Computed values

| Compound | Symmetry | Case | Theory | Remark | Result | experiment |
|---|---|---|---|---|---|---|
| TiSeTe | P3m1 | - | PBE+D3(BJ) | - | elastic constant C33 55.58 GPa; elastic constant C44 22.14 GPa | - |
| half-Heusler FeNiSb | - | - | PBEsol | not the ground state | D_calc 8.202 g/cm³; nearest-neighbor distance averaged over all atoms 2.495 Å; lattice parameter a 5.762 Å; mean distance between the iron site and the 4 closest atoms 2.495 Å | a = 5.72 Å (C1_b half-Heusler, 298 K) |
| In3NAs2 | Immm, orthorhombic | - | PBE | - | DOS near EF (about ±0.2 eV) 0.263 states/eV per atom | - |
| zinc tin oxide (ZnSn3O4) | - | 2D slab | HSE06@PBE | - | computed direct gap Eg,dir 3.512 eV | - |
| scandium indium nitride (ScInN2) | P3m1, trigonal | - | r2SCAN | doubtful | reciprocal of the direction-averaged inverse hole effective mass 0.583 m_e | - |
| CrFeCoAg | F-43m | on the lattice of CrFeCoZn | PBEsol | - | nearest-neighbor distance averaged over all atoms 2.499 Å; mean distance between the silver site and the 8 closest atoms 2.499 Å | - |
| intermetallic NiCuAl2 | P2/m, monoclinic | -1% isotropic strain within the (001) plane | PBEsol | - | d_max from Cu to its first coordination shell 2.709 Å; strain perpendicular to the (001) plane 0.633 % | - |
| zinc blende WC | - | - | PBEsol | - | DOS at EF 0.493 states/eV per atom; mean magnitude of the group velocity on the Fermi surface 4.667 10⁵ m/s; energy relative to the WC-type phase 771.1 meV/atom | - |
| Nb2TaSi3C6 | P3m1, trigonal | - | PET-MAD-S 1.6 (machine-learned potential) | - | compression modulus 207 GPa | - |
| SrCu2As2 | I4/mmm | - | PET-OMAD-S (machine-learned potential) | - | mean atomic volume 18 Å³/atom | - |
| platinum nickel silicide (PtNiSi) | P63/mmc, hexagonal | - | PBE | - | mean atomic volume 13 Å³/atom | - |
| tungsten molybdenum oxide (WMoO6) | P4/nmm, tetragonal | +1% isotropic strain within the (001) plane | PBE | - | energy relative to the unstrained structure 3.306 meV/atom; ⟨σ∥⟩ (tension positive) 3.846 GPa | - |
| zinc telluride (ZnTe) | R3m, rhombohedral | - | mBJ | - | reciprocal of the direction-averaged inverse hole effective mass 0.332 m_e | ZnTe (zincblende, F-43m): hole mass = 0.6 m_e |
| rock-salt HfN | Fm-3m | +3.6% biaxial strain in the (111) plane | PBE | - | mean atomic volume 12 Å³/atom | unstrained HfN (Fm-3m): volume = 11.53 Å³/atom (diffraction) |
| cubic K2TeBr6 | Fm-3m, cubic | - | r2SCAN | - | reciprocal of the direction-averaged inverse hole effective mass 1.494 m_e | - |
| MoW2S3Se3 | Cm, monoclinic | -1.5% isotropic strain within the (001) plane | optB88-vdW | - | mean atomic volume 20 Å³/atom | - |